Lu6Te2S (P2_1/c) was studied in DFT (r2SCAN), where its incompressibility equals 64 GPa.

Within DFT (r2SCAN), Sc3Ru2Au (P-3m1) is found to have a shear modulus G of 61 GPa and a modulus of elasticity of 161 GPa.

Nb3Mo3Al2 (R32) was studied in DFT (r2SCAN), where its formation energy from the elements equals -0.26 eV/atom.

RuAs12O20 (I23) was studied in DFT (r2SCAN), where its volume per atom equals 12.7 Å³ per atom.

Co5Ni3 (Cmmm) was studied in DFT (r2SCAN), where its width of the spectral range with hyperbolic behavior equals 0.00 eV, its chroma equals 5, its color coordinate L* equals 82, its CIELAB a* equals 4, its CIELAB b* equals -2 and its minimum plasma energy over polarizations equals 6.73 eV.

Within HSE06+D3, GaSiTe (R-3m) is found to have a phonon thermal conductivity along a at 300 K from the BTE with HSE06 force constants of 31.05 W/m-K, a b-axis lattice thermal conductivity at 300 K (HSE06, phonon BTE) of 31.05 W/m-K, a component of the lattice thermal conductivity tensor along c at 300 K (DFT-HSE06, BTE) of 4.48 W/m-K, a Γ_4ph/Γ_total of heat-carrying modes (300 K, BTE, HSE06) of 17.0 %, a largest eigenvalue of the HSE06 κl tensor at 300 K of 31.05 W/m-K and a HSE06 BTE mean free path Λ50 at 50% thermal conductivity accumulation at 300 K of 108.9 nm.

Within r2SCAN with independent particles and HSE06's gap, where absorption reaches 1 per μm, rhombohedral LaAlO3 (remark: 0.44 eV above the gap) is found to have a photon energy at α = 1 × 10⁴ cm⁻¹ of 5.91 eV.

Within r2SCAN0, Ca3CdO4 (Cmmm) is found to have a volume per atom of 13.4 Å³ per atom.

Zr2MoIn (Fm-3m) was studied in DFT (r2SCAN), where its crystal density equals 8.03 g cm⁻³, its formation energy with respect to competing phases equals 103 meV per atom, its crystal binding energy relative to isolated atoms equals 5.04 eV/atom and its Fermi-level density of states equals 0.57 per eV per atom.

Within phonons at Γ and the response to a field (r2SCAN+rVV10), ScSI (Pmmn) (temperature: 600, carriers: electrons, doping: 19) is found to have a DC dielectric constant specified in the AMSET settings of 11.3 and an effective polar phonon energy of 38 meV.

K2C2O4 (Pbam) was studied in r2SCAN+rVV10, where its formation energy from the elements equals -1.72 eV/atom. In the lab, it shows a formation enthalpy of -1347 kJ/mol (powder, 298.15 K, solution calorimetry).

α-Li3AlH6 was studied in DFT (r2SCAN), where its phononic thermal conductivity κph parallel to the crystallographic a axis at 300 K from the BTE at the r2SCAN level equals 6.89 W/m-K, its κ_lat,b (300 K, BTE, r2SCAN) equals 6.89 W/m-K, its lattice thermal conductivity along the c axis at 300 K (BTE, r2SCAN) equals 6.92 W/m-K, its Λ at κ_cum/κL = 0.5 (r2SCAN phonon BTE, 300 K) equals 28.7 nm, its direction-averaged phonon thermal conductivity of the isotopically pure crystal at 300 K from the Boltzmann transport equation with r2SCAN equals 6.94 W/m-K and its τ_4ph⁻¹/τ_tot⁻¹ for heat-carrying modes (r2SCAN-BTE, T = 300 K) equals 8.0 %.

Within DFT (r2SCAN), SrMg2Au (Cmcm) is found to have a formation energy from the elements of -0.50 eV/atom.

Within DFT (r2SCAN), YZr3Al8 (P3m1) is found to have a magnetic moment of 0.00 μB/atom.

LiNiC3O6 (P-31m) was studied in r2SCAN+U, where its largest site-resolved magnetic moment equals 1.69 Bohr magnetons, its volume magnetization μ0M equals 0.00 T and its lowest energy among non-FM spin configurations, referenced to FM equals -20 meV per magnetic atom.

AgZn2InTe4 (I-42m) was studied in G₀W₀@r2SCAN (with r2SCAN's spin-orbit coupling added), where its calculated smallest direct gap from G0W0 with spin-orbit coupling equals 1.40 eV and its smallest vertical gap minus band gap by single-shot GW including spin-orbit effects equals 0.00 eV.

Within DFT (r2SCAN), BaCaZr2O6 (Imm2) is found to have an electronic part of the relative permittivity at the r²SCAN level of 4.39.

La6BO6N3 (Cmcm) was studied in hybrid DFT (HSE06), where its calculated Eg^dir equals 2.02 eV and its calculated band gap with SOC equals 2.02 eV.

MoAlSi (P3_212) was studied in r2SCAN, harmonic, where its lowest Γ-point optical phonon frequency (r2SCAN, negative if imaginary) equals 120 cm^-1, its maximum Γ-point phonon frequency ω_max (r²SCAN, no non-analytic term correction) equals 409 cm^-1, its lowest r2SCAN vibrational frequency among modes that double the unit cell (negative for an imaginary mode) equals 82 cm^-1, its frequency of the leading phonon instability in r²SCAN (negative, 0 if no mode is unstable) equals 0 cm^-1, its maximum phonon wavenumber at the r2SCAN level equals 440 cm^-1 and its mode-averaged phonon frequency ω_avg from the r2SCAN meta-GGA equals 274 cm^-1.

Within DFT (r2SCAN), the (012) surface of BiNbO4 (P-1) is found to have an E_surf of 0.65 J m-2.

Within DFT (r2SCAN), the (111) surface plane of double perovskite NiMnIn2O6 is found to have an ionization potential (IP) of 5.89 eV.

beta-Cu2V2O7 was studied in r2SCAN, at 300 K with vibrations, where its r2SCAN volume at 300 K including vibrational effects equals 13.37 Å³ per atom. As measured, it has a volume of 13.30 Å³/atom (diffraction).

Rb(O2)3 (C2/c) was studied in TASK, where its calculated difference between the minimum direct gap and the fundamental gap with the TASK functional equals 0.00 eV.

HfTi5C4 (C2/m) was studied in DFT (r2SCAN), where its formation energy from the elements equals -0.82 eV/atom.

Within r2SCAN+rVV10, LiSr3In (Cmcm) is found to have a shear modulus G of 14 GPa and a modulus of elasticity of 33 GPa.

Sc2Mg2Rh (I4/mmm) was studied in DFT (r2SCAN), where its line resistivity at 8 nm linewidth and 300 K (square cross-section, r2SCAN with any spin-orbit coupling correction) equals 24.5 μΩ·cm, its Drude relaxation time at 300 K (r2SCAN, with any spin-orbit correction) equals 17.5 fs, its ρph(77 K) from Ziman's formula (r2SCAN, with any SOC correction) equals 2.89 μΩ·cm, its ωp (r2SCAN + SOC correction, if any) equals 3.85 eV, its temperature coefficient of the phonon-limited resistivity at 300 K (r2SCAN, with any spin-orbit correction) equals 0.365 % per K and its ratio of the resistivity along the least conductive direction to that along the most conductive equals 2.53.

The (120) surface plane of LiNb2O5 (P1) was studied in DFT (r2SCAN) (remark: may be polar), where its E_surf equals 0.92 J m-2.

Hf2NbMn3 (P21/m) was studied in DFT (r2SCAN), where its volume per atom equals 15.5 Å³ per atom.

L10 FeNi was studied in DFT (r2SCAN), where its crystal density equals 8.55 g cm⁻³, its formation energy with respect to competing phases equals -7 meV per atom, its crystal binding energy relative to isolated atoms equals 4.75 eV/atom and its Fermi-level density of states equals 0.61 per eV per atom. As measured, FeNi (tetrataenite, P4/mmm) has a density of 8.28 g/cm³.

DyInO3 (Pnma) was studied in hybrid DFT (HSE06), where its volume per atom equals 12.9 Å³ per atom.

Cs3AlO3 (P2_1/c) was studied in r2SCAN+rVV10, where its magnetic moment equals 0.00 μB/atom.

Within r2SCAN+rVV10, AuBr2 (C2/m) is found to have a crystal density of 6.94 g cm⁻³, a crystal binding energy relative to isolated atoms of 2.37 eV/atom and a Fermi-level density of states of 0.21 per eV per atom.